With DFT-PBE, we obtain for Pb3S2Se [I4/mmm, #139] a V/N of 28.0 Å^3/atom.
With DFT-PBEsol, we obtain for a (100)-oriented BaFe2PAs surface [I4mm, #107] (3.8 Å thick film) a theoretical band gap of 0.00 eV.
With DFT (LDA), we obtain for a (110)-oriented gamma-CuCl surface (7.5 Å thick film) an electron affinity χ of 4.17 eV.
Calculations on the (0001) surface of Fe3Co2 [R-3m] (4.1 Å film) with DFT-PBE yield a work function Φ of 4.35 eV.
Calculations on HfSSe [R3m] with HSE03 yield a theoretical largest energy gap near the Fermi level of 0.863 eV and a theoretical occupied-unoccupied gap of 0.863 eV.
With DFT (r2SCAN), we obtain for Ag substituting for Au in LiAuF6 [R-3] (1 in 4) (remark: doubtful) an a of 4.956 Å.
With PET-MAD-S 1.6 (machine-learned potential), we obtain for VBGe2 [P3m1, #156] (remark: without LO-TO splitting) a top zone-centre optical mode of 477 cm^-1.
Calculations on Sn2Ge6TeSSe6 [Cm, #8] with DFT (LDA) yield a formation energy per atom of -0.22 eV per atom.
With DFT-PBEsol, we obtain for the neutral N vacancy in Zr2N [P4_2/mnm, #136] (24-atom host supercell, N-rich regime) an E_form of 4.56 eV.
With DFT-PBEsol, we obtain for a (001)-oriented Ti2Cu surface [I4/mmm, #139] (21.2 Å thick film) an average DOS within approximately ±0.2 eV of the Fermi level of 1.149 states/eV per atom.
With DFT (LDA), we obtain for the (010) surface plane of nisbite (NiSb2) (12.6 Å thick film) an average DOS within approximately ±0.2 eV of the Fermi level of 0.523 states/eV per atom.
Calculations on a (110)-oriented rock-salt SrSe surface (11.0 Å thick film) with HSE06@PBE yield an ionization potential of 4.63 eV.
Calculations on a (11-20)-oriented Ga3PAsSb surface [P3m1, #156] (6.1 Å thick film) with DFT-PBE (remark: doubtful: it includes the strain energy of another functional's geometry) yield a surface formation energy of 0.54 J/m².
Calculations on the (010) surface of Zr2SiGe [P21/m] (3.9 Å film) with rev-vdW-DF2 (remark: doubtful: it includes the strain energy of another functional's geometry) yield a surface formation energy of 1.93 J/m².
With DFT-PBE, we obtain for AlN [Fm-3m, #225] a V/N of 8.4 Å^3/atom. When AlN (P63mc) is measured, the volume is 10.43 Å³/atom (diffraction).
Calculations on a (11-20)-oriented ZnSnTe3 surface [R3m, #160] (8.4 Å thick film) with DFT-PBE yield an electron affinity χ of 4.45 eV.
With DFT-PBE, we obtain for KMg2Zn2AsO3 [Amm2, #38] (remark: doubtful) a directional harmonic mean hole mass ⟨1/mh*⟩⁻¹ of 0.530 m0.
With PET-OMat-S (machine-learned potential), we obtain for a (110)-oriented RuGe surface [Pm-3m, #221] (8.6 Å thick film) a surface formation energy of 1.19 J/m².
With DFT-PBEsol, we obtain for a (11-20)-oriented L11 NiCu surface (3.8 Å thick film) a work function Φ of 4.23 eV.
Calculations on pyrite-type PdSe2 with r2SCAN+rVV10 yield an average DOS within approximately ±0.4 eV of the Fermi level of 0.537 states/eV per atom.
With DFT (LDA), we obtain for orthorhombic WTe2 (remark: doubtful: it includes the strain energy of another functional's geometry) a formation energy per atom of -0.05 eV per atom. Experiment gives WTe2 (Pmn21) a formation enthalpy of -38 kJ/mol (single crystal, 298.15 K, fluorine combustion calorimetry).
With revPBE, we obtain for P substituting for S in a sheet of MoSTe (25% P) (remark: doubtful) a work function Φ of 4.30 eV.
Calculations on the (110) surface of Li2O [Fm-3m] (11.5 Å film) with PBE+D3(BJ) yield an electron affinity χ of 1.06 eV.
Calculations on MoN [P6_3/mmc, #194] (-0.8% biaxial strain in the (0001) plane) with DFT (r2SCAN) yield an average DOS within approximately ±0.4 eV of the Fermi level of 0.378 states/eV per atom.